Compound & Space group & System & Theory & V/N [Å³ per atom] & experiment \\
\hline
CdMg3O4 & Cm & - & PET-OMat-S (machine-learned potential) & 13.3 & - \\
MnFe3 & C2/m & under uniaxial strain of -0.75% in the [100] direction & MEAM (force field) & 11.9 & - \\
PdNi2 & P-3m1 & - & EAM (force field) & 12.5 & - \\
Sn2SiGe3 & Cm & under uniaxial strain of +0.5% in the [010] direction & PBEsol & 26.0 & - \\
Zr3TiO8 & P-4m2 & under an applied pressure of 6 GPa & PBEsol & 10.4 & - \\
ScGe & Cmcm & +0.5% biaxial strain in the (100) plane & PBEsol & 18.7 & - \\
Ge2N2O & Cmc21 & +1% biaxial strain in the (001) plane & PET-OMat-S (machine-learned potential) & 14.5 & unstrained Ge2N2O (Cmc21): volume 13.68 Å³/atom (diffraction) \\
SnSiO4 & Cmmm & - & rev-vdW-DF2 & 10.3 & - \\
HfSiS & P4/nmm & under an applied pressure of 6 GPa & LDA & 15.2 & HfSiS (P4/nmm) at ambient pressure: volume 16.52 Å³/atom (diffraction) \\
PbSnO3 & Amm2 & under uniaxial strain of -1% in the [001] direction & PBE & 14.2 & unstrained PbSnO3 (Fd-3m): volume 15.39 Å³/atom (diffraction) \\
GeSi2N4 & R3m & biaxial ε∥ = +3.6%, (11-20) plane & SevenNet-0 (machine-learned potential) & 9.6 & - \\
CoAl3 & P4/mmm & under uniaxial strain of +1.2% in the [100] direction & RPBE & 14.6 & - \\
Ag3SnP7 & P21/m & - & r2SCAN & 20.0 & volume 19.82 Å³/atom (diffraction) \\
6H-ZnS & - & - & PBE & 20.2 & ZnS (8-layer polytype, P63mc): volume 19.71 Å³/atom (diffraction) \\
Mg3P2 & Pn-3m & - & SevenNet-0 (machine-learned potential) & 22.1 & volume 20.75 Å³/atom (diffraction) \\
NbWMo2 & Pm & biaxial ε∥ = -1.5%, (001) plane & PBE & 16.2 & - \\
AgSb2 & P21/c & - & PBE+D4 & 29.4 & - \\
Cu2ZnSnO4 & P-3m1 & biaxial ε∥ = -1.5%, (0001) plane & SevenNet-0 (machine-learned potential) & 13.4 & - \\
ilmenite CdSnO3 & R-3 & biaxial ε∥ = -1.5%, (0001) plane & MACE-MPA-0 (machine-learned potential) & 13.3 & - \\
LuScTa2Se8 & Cm & biaxial ε∥ = +3%, (010) plane & MACE-MPA-0+D3(BJ) (machine-learned potential) & 26.4 & - \\
NiRhCo2 & R-3m & - & MACE-MPA-0 (machine-learned potential) & 12.1 & - \\
TiMoAgCu2 & I4mm & - & PBEsol & 14.1 & - \\
MgZnO2 & P1 & Cm site ordering, fraction of unlike pairs = 58% & rigid-ion Morse (force field) & 11.8 & - \\
TaMo2ReS8 & P2/m & - & rev-vdW-DF2 & 17.8 & - \\